Calculated properties

Te (tellurium) [#221]
functional: PBEsol
V/N: 31.3 A^3/atom
experiment: Te (P3221): volume = 33.77 Å³/atom (diffraction)

LuHgSn [#216]
functional: rSCAN
E<sub>f</sub>: -0.25 eV atom⁻¹

Mn2SiTeO7 [Cm], -2.4% biaxial strain in the (001) plane, other dimensions held
functional: PBEsol
max. atomic spin moment m<sub>s</sub>: 3.629 μ_B
strain-induced change in total energy: 10.49 meV atom⁻¹
average in-plane stress (tensile positive): -5.922 GPa

Mg<sub>6</sub>Zn<sub>2</sub>GaN [#123]
functional: r²SCAN
remark: without LO-TO splitting
ω<sub>max</sub>(Γ): 658 cm⁻¹

NbW<sub>3</sub>S<sub>7</sub>Se [#156]
functional: PBE+D3(BJ)
theoretical density: 7.305 g/cc
mean nearest-neighbour (NN) spacing: 2.432 Å
a-axis lattice constant: 3.203 Å
c-axis lattice parameter: 24.25 Å
mean W-site bond distance (CN = 6): 2.434 Å

TiTaSiGe [#47]
functional: PET-OMat-S (machine-learned potential)
Voigt–Reuss–Hill shear modulus: 54.08 GPa
modulus of elasticity (Hill average): 144.3 GPa

tetragonal barium titanium oxide, (100) biaxial strain, ε = -0.75%
functional: CHGNet 0.3.0+D3(BJ) (machine-learned potential)
V/N: 13.0 A^3/atom
experiment: unstrained BaTiO3 (P4mm): volume = 12.86 Å³/atom (diffraction)

TiPN3 [Amm2]
functional: PBEsol
a-axis lattice constant: 2.813 Å
cell length b: 5.317 Å
c-axis lattice parameter: 8.502 Å
theoretical density: 3.156 g/cc
mean nearest-neighbour (NN) spacing: 1.699 Å